Simulation summary

At the DFT (LDA) level, Sn at a substitutional site (Sn(Mg)) in hexagonal close-packed magnesium (1 in 36) shows a DOS near EF (about ±0.4 eV) of 0.338 states/eV per atom. At the hybrid DFT (HSE06) level, MoZrTi2SeS7 [Cm] (remark: doubtful: it includes the strain energy of another functional's geometry) shows a ΔHf of -1.25 eV per atom. At the HSE03 level, Bi replacing S (Bi(S)) (next to 1 Sb) in a sheet of SbS2 (1 in 20) (remark: doubtful: the cells may differ in a second way, such as a distortion that only some of them made, so their differences needn't come from the stated change) shows a CBM depth below vacuum of 4.59 eV. At the DFT-PBEsol level, Fe replacing vanadium (Fe(V)) in VMgO3 [Cmcm] (1 in 8) shows a ΔE_sub of 3.73 eV. At the HISS level, a sheet of SrPb2O2Cl2 [C2/m] (1 layer) (remark: doubtful) shows a reciprocal of the direction-averaged inverse hole effective mass of 7.687 m_0. According to DFT (r2SCAN), Al6Ga2Co [Immm] has a volume per atom of 17.0 Å³/atom. At the hybrid DFT (HSE06) level, Ti3Co2Ge4 [C2/m] shows a computed band-gap energy of 0.00 eV. At the DFT-PBEsol level, the (11-20) surface of AlZn4Pt2Si [P-6m2] (6.3 Å film) shows a γ_surf of 1.36 J/m². At the DFT (r2SCAN) level, a neutral Hf-site vacancy (V(Hf)) in Au2Hf [I4/mmm] (27-atom cell, Hf-rich) shows a defect formation energy of 1.30 eV. At the HSE06+D3 level, a 2D sheet of ordered MoSe1.5Te0.5 [C2/m] (1 layer) shows a computed band-gap energy of 1.92 eV. When MoSe1.5Te0.5 (alloy, P63/mmc) is measured, the optical gap is 1.42 eV (1 layer, photoluminescence peak). According to DFT (r2SCAN), Nb4Ti2ZrHfGe4 [Amm2] has a D_calc of 8.023 g/cm^3, an average distance from each atom to its closest neighbor of 2.700 angstrom, a unit-cell parameter c of 14.62 angstrom, a mean interatomic distance between hafnium and its 5 nearest neighbouring atoms of 2.741 angstrom and a mean interatomic distance between zirconium and its 5 nearest neighbouring atoms of 2.744 angstrom. At the r²SCAN+D3(BJ)-ATM level, Cs substituting for Ba in Ba2WInO6 [Fm-3m] (1 in 8) shows a DOS near EF (about ±0.4 eV) of 0.547 states/eV per atom. According to r²SCAN+SOC, the (100) surface of MoTa [C2/m] (11.9 Å film) (remark: doubtful: it includes the strain energy of another functional's geometry) has a γ_surf of 3.14 J/m². According to rev-vdW-DF2, the (001) surface of ordered Ta0.8Nb0.2 [I4/m] (11.5 Å film) (remark: doubtful: it includes the strain energy of another functional's geometry) has a γ_surf of 2.83 J/m². According to HISS+SOC, the (010) surface of InLiF3 [P-1] (9.5 Å film) (remark: doubtful) has an E_vac − EF of 5.64 eV. According to DFT-PBEsol, SmRh2B2C [I4/mmm] has a unit cell dimension a of 3.778 angstrom, a unit-cell parameter c of 10.32 angstrom, a D_calc of 8.784 g/cm^3, an average distance from each atom to its closest neighbor of 1.919 angstrom and a minimum nearest-neighbour distance of 1.495 angstrom.